Calculated properties

According to PBE, YbBi$_{2}$O$_{4}$Cl (space group P4/mmm) has a mean atomic volume of 17.2 Å³ per atom. Experimentally, it has a volume of 16.21 Å³/atom (diffraction).
At the MACE-MPA-0 (machine-learned potential) level, Ca$_{2}$ZnO$_{2}$Cl$_{2}$ (space group I4/mmm) shows a VRH shear modulus G of 29.00 GPa, a Young's modulus (Voigt–Reuss–Hill average) of 75.59 GPa, an elastic tensor component C$_{11}$ of 135.4 GPa, an elastic tensor component C$_{12}$ of 83.51 GPa, an elastic tensor component C$_{13}$ of 40.93 GPa and an elastic tensor component C$_{33}$ of 58.13 GPa.
According to PBEsol, TiAl2NbCo8 (space group P3m1) has a calculated bandgap of 0.00 eV.
At the r²SCAN level, AuGaSTe (space group Fmmm) shows an E$_{form}$ of 0.15 eV per atom.